First-principles data

crystal	symmetry	system	measured	theory	result
hexagonal Ag2Hg	P-6m2, no. 187	-	-	PBE	DOS near EF (about ±0.2 eV) 0.312 states/eV per atom; total energy with respect to the P6/mmm structure -24.50 meV atom⁻¹
Nd2CuO4	I4/mmm	+1.5% biaxial strain in the (001) plane	Nd2CuO4 (I4/mmm): ordered moment 1.3 μB (for Nd, roughly, at 0.4 K, by neutron scattering, on a single crystal)	r2SCAN	DOS near EF (about ±0.2 eV) 1.237 states/eV per atom; spin polarization near EF 93.17 %; maximum local spin moment 2.831 Bohr magnetons; strain energy per atom 7.195 meV atom⁻¹; average in-plane stress (tensile positive) 5.709 GPa